| Crystal | Symmetry | System | expt. | Theory | Remark | Result |
|---|---|---|---|---|---|---|
| ZrPtS3Se | Cm | - | - | optB86b-vdW | doubtful: it includes the strain energy of another functional's geometry | formation energy -0.97 eV per atom |
| Tl2In3P3S3 | Pm | - | - | HSE06 | - | calculated band gap 1.19 eV |
| Cs₂Pd₃Se₄ | Fmmm, orthorhombic | - | - | rMS-RPBEl | doubtful: it relaxed to a cell whose proportions differ from the given one's by over 8% | formation energy -0.75 eV per atom |
| CsPH₂ | Imm2, orthorhombic | - | - | SOGGA | - | hole mass (harmonic mean over directions) 0.611 m_e |
| Mg₂Cd₂Te₃S | Pm, monoclinic | - | - | r2SCAN | - | mean distance from Te to its 4 nearest neighbours 2.829 Å; mean distance from S to its 4 nearest neighbours 2.543 Å |
| CaAl | Cmcm | on the lattice of SrAl | - | HSE06 | - | density of states within about 0.2 eV of the Fermi level 0.468 states/eV per atom; mean Fermi velocity 6.275 10⁵ m/s |
| Pd₂B | Pnnm, orthorhombic | -2.4% biaxial strain in the (100) plane | - | r2SCAN-L | - | density of states within about 0.2 eV of the Fermi level 0.277 states/eV per atom; energy relative to the unstrained cell 7.515 meV/atom; mean in-plane stress, positive in tension -3.808 GPa |
| W3TiC4 | Cmm2 | - | - | r2SCAN | - | density 12.86 g/cm³; mean distance to the nearest neighbour 2.180 Å; lattice constant a 5.624 Å; lattice constant b 5.853 Å; lattice constant c 5.079 Å; mean distance from the Ti site to its 6 nearest neighbours 2.215 Å |
| CdHg₂Zn₂S₅ | R3m, rhombohedral | - | - | HISS+SOC | - | volume 22.8 Å³ per atom |
| RbClF₂ | R-3m, rhombohedral | - | - | PBEsol | - | volume 25.8 Å³ per atom |
| MgZn₂SSe₂ | Cmc2₁, orthorhombic | - | - | PBEsol | - | hole mass (harmonic mean over directions) 0.394 m_e; shear modulus (Hill average) 23.36 GPa; Young's modulus (Hill average) 62.28 GPa; highest zone-centre vibration of the computed cell 336.7 cm⁻¹; Poisson's ratio (Hill average) 0.333; longitudinal speed of sound in a polycrystal 4.685 km/s |
| Cd₃Sc₃As₃SeS₂ | Cm, monoclinic | - | - | LDA | doubtful | hole mass (harmonic mean over directions) 1.538 m_e |
| In₂CoNiSb₂ | R3m, rhombohedral | +1% biaxial strain in the (10-10) plane, other dimensions held | - | N12 | - | density of states within about 0.2 eV of the Fermi level 0.391 states/eV per atom; energy relative to the unstrained cell 2.425 meV/atom; mean in-plane stress, positive in tension 2.112 GPa |
| Rb₂NbSeCl₅ | I4mm, tetragonal | - | - | PET-MAD-S 1.6 (machine-learned potential) | - | shear modulus (Hill average) 7.74 GPa; Young's modulus (Hill average) 19.79 GPa; elastic constant C11 27.83 GPa; elastic constant C12 5.89 GPa; elastic constant C13 11.46 GPa; elastic constant C33 20.64 GPa |
| Ru4NiPd3Si4 | I-42m | - | - | r2SCAN | doubtful: the cell is unstable against strain in DFT | shear modulus (Hill average) 53.58 GPa; Young's modulus (Hill average) 147.5 GPa; elastic constant C11 285.8 GPa; elastic constant C12 128.4 GPa; elastic constant C13 155.2 GPa; elastic constant C33 374.1 GPa |
| K2SeCl4 | I4/mmm | - | - | LAK | - | calculated smallest direct gap 2.556 eV |
| Sr2YAgS4 | P2/m | - | - | r2SCAN | - | formation energy -1.97 eV per atom |
| Ba₃Cd₃SbAs₂H₃ | R3, rhombohedral | on the lattice of Ba3Mg3SbAs2H3 | - | r2SCAN | - | mean distance to the nearest neighbour 2.310 Å; mean distance from the Cd site to its first shell of neighbours 1.928 Å |
| TaMoN | P4/nmm, tetragonal | - | volume 12.34 Å³/atom (diffraction) | optB86b-vdW | - | volume 12.3 Å³ per atom |
| V₂CSe₂ | R-3m, rhombohedral | on the lattice of Nb2CSe2 | - | r2SCAN+D3(BJ) | without LO-TO splitting | highest zone-center phonon 502 cm⁻¹ |
| Hg₃Zn₂Te₅ | I-4m2, tetragonal | +1.2% uniaxial strain along [001] | - | r2SCAN | - | lowest optical phonon at the zone centre (negative if imaginary) 16.35 cm⁻¹ |
| AgPt5 | P4/mmm | - | - | HSE06 | - | calculated band gap 0.00 eV |
| BaRhAu₂ | R-3m, rhombohedral | - | - | PBEsol | - | lowest optical phonon at the zone centre (negative if imaginary) 48.93 cm⁻¹; resistivity from phonons at 300 K (in the basal plane) 20.54 μΩ cm; resistivity from phonons at 300 K (along c) 120.5 μΩ cm; electron-phonon coupling constant λ 0.364; electrons' mean free path at 300 K 6.407 nm |
| Ba₂Zn₂SiGe | P-6m2, hexagonal | - | - | PBEsol | - | resistivity times mean free path, ρλ (in the basal plane) 36.10 10⁻¹⁶ Ω m²; resistivity times mean free path, ρλ (along c) 97.99 10⁻¹⁶ Ω m²; Poisson's ratio (Hill average) 0.226; longitudinal speed of sound in a polycrystal 4.097 km/s; transverse speed of sound in a polycrystal 2.437 km/s; elastic Debye temperature 270.3 K |